## Sr2Bi2O2Se3 in C2/m, no. 12
DFT-r2SCAN results
V/N: 24.8 Å^3/atom
experiment: Sr2Bi2O2Se3 (P21/c): volume = 24.33 Å³/atom (295 K, diffraction)

## Ti2Te in P6_3/mmc, no. 194
AM05 results
V/N: 19.7 Å^3/atom

## C16H11IO in P1, at 1 GPa
EV93 results
remark: doubtful
hole effective mass (harmonic mean over directions): 2.651 mₑ

## Co3Ni2Cu2 in C2/m, no. 12
PBEsol+DMFT results
max. long-lived d moment (PM state): 0.932 Bohr magnetons
max. instantaneous d moment: 1.638 Bohr magnetons
QP mass enhancement: 2.325

## ordered Si0.5Sn0.5 in P-4m2, no. 115
DFT-PBEsol results
V/N: 26.7 Å^3/atom

## W2TiS2Se4 in P3m1, no. 156, under uniaxial strain of -3.6% in the [11-20] direction
r2SCAN+rVV10 results
mean density of states in a window of roughly ±0.2 eV centred on E_F: 0.226 states/eV per atom

## Sb2Ga2STe5 in Cm
DFT-r2SCAN results
heat of formation: -0.18 eV atom⁻¹

## Tl2SbBi in P-4m2, no. 115
DFT-PBEsol results
V/N: 38.5 Å^3/atom

## Ag8In3Sn in R3m, no. 160
DFT-HSE06 results
V/N: 20.5 Å^3/atom

## Cu2HPSe4 in P1
DD-RSH-CAM results
calculated E_g^dir: 1.323 eV

## AlBiTe in Pnma, no. 62
GW (G₀W₀@HSE06) results
calculated E_g^dir: 1.806 eV
median of the optical transition energies: 4.076 eV

## AgPtAu6 in I4/mmm, no. 139, biaxially strained by +1.5% in the (110) plane
DFT-r2SCAN results
V/N: 17.3 Å^3/atom